Ti2Cr2AlC3 (P63/mmc) by r2SCAN meta-GGA -> volume per atom 11.0 Å³ per atom
MnSn<sub>2</sub>TaO<sub>8</sub> (Cmmm) by r2SCAN+U -> volume per atom 11.6 Å³ per atom
ZrWSi (Pnma) by r2SCAN meta-GGA -> volume per atom 16.8 Å³ per atom
MnRu<sub>6</sub>Si<sub>5</sub> (Cmmm) by r2SCAN meta-GGA -> volume per atom 12.5 Å³ per atom
C<sub>4</sub>H<sub>12</sub>O<sub>10</sub>Sr (P-1) by r2SCAN+rVV10 -> volume per atom 9.0 Å³ per atom; vs lab value: volume = 9.45 Å³/atom (298 K, diffraction)
CrZn12 (I4/mmm) by r2SCAN meta-GGA -> volume per atom 14.5 Å³ per atom
Li<sub>3</sub>CrH<sub>6</sub> (R-3c) by r2SCAN meta-GGA -> volume per atom 9.0 Å³ per atom
La<sub>2</sub>Pt<sub>4</sub>InGe<sub>3</sub> (P-4m2) by r2SCAN meta-GGA -> volume per atom 20.2 Å³ per atom